Computed values

Calculations on ZrVSe<sub>4</sub> in P2/m with r²SCAN (remark: the magnetic order is undecided) yield a largest atomic moment of 1.38 μB, a magnetisation of 0.09 T, a size of the spin polarisation at Fermi level of 57 % and a lead of parallel spins over the best other order of 2 meV per magnetic atom.

With r²SCAN, we obtain for actinium fluoride in P6<sub>3</sub>/m a density of 6.35 g/cm³ and a cohesive energy of 6.05 eV/atom. In experiments on AcF3 (LaF3 type, P-3c1), the density is 7.88 g/cm³ (X-ray diffraction).

With HSE, we obtain for Tl<sub>2</sub>MgO<sub>2</sub> in P-3m1 a calculated band gap of 1.57 eV.

With HSE, we obtain for K2O in I4/m a volume of 32.3 Å³/atom. In experiments on K2O (Fm-3m), the volume is 22.22 Å³/atom (diffraction).

Calculations on LaFeAsN in P4/nmm with r²SCAN yield an energy of formation of -0.73 eV/atom.

Calculations on Na<sub>2</sub>NiVF<sub>7</sub> in Imma with r²SCAN (remark: the magnetic order is undecided) yield a largest atomic moment of 1.70 μB, a magnetisation of 0.00 T and a lead of parallel spins over the best other order of -20 meV per magnetic atom.

Calculations on Mg2ScO2(BO3) in P2/m with GGA-PBE yield a net moment of 0.00 μB/atom.

Calculations on CoPd<sub>2</sub> in I4/mcm with GGA-PBE yield a net moment of 0.87 μB/atom.

With r2SCAN+rVV10, we obtain for bismuth niobate in I4<sub>1</sub>/amd a net moment of 0.00 μB/atom.

Calculations on CaPdPb in P-62m with r²SCAN yield a net moment of 0.00 μB/atom.

With GGA-PBE, we obtain for LaCo<sub>4</sub>Cu in P-6m2 an energy of formation of -0.02 eV/atom.

With GGA-PBE, we obtain for V<sub>3</sub>OS in Cmcm a volume of 11.2 Å³/atom.

With HSE, we obtain for CsHSO4 in P21 a calculated least direct gap of 7.65 eV.

Calculations on K2CuMnF6 in P4/m with r2SCAN+U yield a volume of 13.8 Å³/atom.

Calculations on LaTh<sub>2</sub>H<sub>6</sub> in P-3m1 with r2SCAN+rVV10 yield a bulk modulus of 88 GPa.

Calculations on Be2Si in Fm-3m with HSEsol yield a volume of 12.1 Å³/atom.